Computed values

wurtzite boron monophosphide (space group No. 186) | r2SCAN | volume: 11.6 Å³/atom; vs measured: BP (F-43m): volume 11.68 Å³/atom (diffraction)
cubic perovskite CsHgF3 | revPBE | volume: 21.5 Å³/atom; vs measured: volume 19.09 Å³/atom (diffraction)
rutile WO2 (space group P42/mnm) | PBE | volume: 11.3 Å³/atom; vs measured: WO2 (P21/c): volume 11.09 Å³/atom (diffraction)
B3 zinc monoxide, (001)-plane biaxial strain: -0.75% | SCAN | volume: 11.7 Å³/atom; vs measured: unstrained ZnO (P63mc): volume 11.90 Å³/atom (293 K, diffraction)
L10 AuCu (space group No. 123) | PBEsol | volume: 14.2 Å³/atom; vs measured: volume 14.39 Å³/atom (diffraction)
hexagonal NiCu3 intermetallic (space group No. 187) | EAM (force field) | volume: 11.8 Å³/atom
cubic Laves phase YIr2 | PET-MAD-S 1.6 (machine-learned potential) | volume: 17.9 Å³/atom; vs measured: volume 17.75 Å³/atom (diffraction)
MoSi2-type TaNi2, +1% [110] uniaxial strain | PET-MAD-S 1.6 (machine-learned potential) | volume: 13.0 Å³/atom; vs measured: unstrained TaNi2 (I4/mmm): volume 13.11 Å³/atom (diffraction)
Ba3Li (space group Fm-3m) | PBEsol | volume: 48.2 Å³/atom
hexagonal strontium disilicide (space group No. 191) | MACE-MPA-0 (machine-learned potential) | volume: 23.0 Å³/atom; vs measured: SrSi2 (P4332): volume 23.04 Å³/atom (diffraction)
cubic NbW3 intermetallic (space group No. 225) | PBEsol | volume: 16.1 Å³/atom
AlB2-type molybdenum diboride | PBE | volume: 8.8 Å³/atom; vs measured: volume 8.27 Å³/atom (diffraction)
zinc-blende Si0.5Ge0.5 (space group No. 216), (001)-plane biaxial strain: -2.4% | Tersoff (force field) | volume: 20.7 Å³/atom
Cd2ZnTe3 (space group I-4m2) | PET-OMAD-S+D3(BJ) (machine-learned potential) | volume: 30.9 Å³/atom
calcium dicarbide-I (space group No. 139) | RPBE | volume: 16.9 Å³/atom; vs measured: CaC2 (P-1): volume 16.32 Å³/atom (diffraction)
NaPCO (space group R3m) | PBEsol (remark: doubtful) | volume: 20.7 Å³/atom
c-boron monoarsenide, (001)-plane biaxial strain: +2% | PBE+D4 | volume: 14.0 Å³/atom; vs measured: unstrained BAs (F-43m): volume 13.63 Å³/atom (diffraction)
RuO2 (space group P42/mnm) | PBE | volume: 10.6 Å³/atom; vs measured: volume 10.46 Å³/atom (diffraction)
cubic ordered Zr0.25Ti0.75N (space group No. 221) | PBEsol | volume: 10.0 Å³/atom
B1 barium monosulfide, (001)-plane biaxial strain: -0.5% | PET-OMAD-S (machine-learned potential) | volume: 31.7 Å³/atom; vs measured: unstrained BaS (Fm-3m): volume 32.58 Å³/atom (diffraction)
rutile tin(IV) oxide (space group No. 136) | PET-OMAD-S (machine-learned potential) | volume: 12.2 Å³/atom; vs measured: volume 11.92 Å³/atom (diffraction)
LiAg (space group P4/nmm), 4 + 4 superlattice | PBE | volume: 18.2 Å³/atom; vs measured: LiAg (Pm-3m): volume 15.90 Å³/atom (diffraction)
B1 tantalum(IV) carbide, at p = 10 GPa | PBE | volume: 10.7 Å³/atom; vs measured: TaC (Fm-3m) at ambient pressure: volume 11.04 Å³/atom (diffraction)
fluorite-type PtGa2 | r2SCAN | volume: 17.4 Å³/atom; vs measured: volume 17.21 Å³/atom (diffraction)
Li2AuSn (space group F-43m), at 4 GPa | PBEsol | volume: 15.8 Å³/atom; vs measured: Li2AuSn (F-43m) at ambient pressure: volume 16.68 Å³/atom (diffraction)
indium(II) telluride-II, (111)-plane biaxial strain: -3% | PBE+D3 | volume: 29.4 Å³/atom; vs measured: unstrained InTe (Fm-3m): volume 29.22 Å³/atom (diffraction)
tetragonal LaIrSi3 (lanthanum iridium silicide) (space group No. 107) | PBEsol | volume: 17.8 Å³/atom; vs measured: volume 18.04 Å³/atom (diffraction)
rhombohedral ordered In0.5Ga0.5N (space group No. 166), (0001)-plane biaxial strain: -2% | PBE+D3 | volume: 10.8 Å³/atom
hexagonal Li7Mg intermetallic (space group No. 187) | MEAM (force field) | volume: 20.6 Å³/atom
tetragonal potassium acid fluoride | PBEsol | volume: 13.3 Å³/atom; vs measured: volume 13.68 Å³/atom (diffraction)
trigonal Pb2HgTe3 (lead mercury telluride) (space group No. 164) | PBEsol | volume: 31.2 Å³/atom
SrZnSbF (space group P4/nmm) | PBE | volume: 22.3 Å³/atom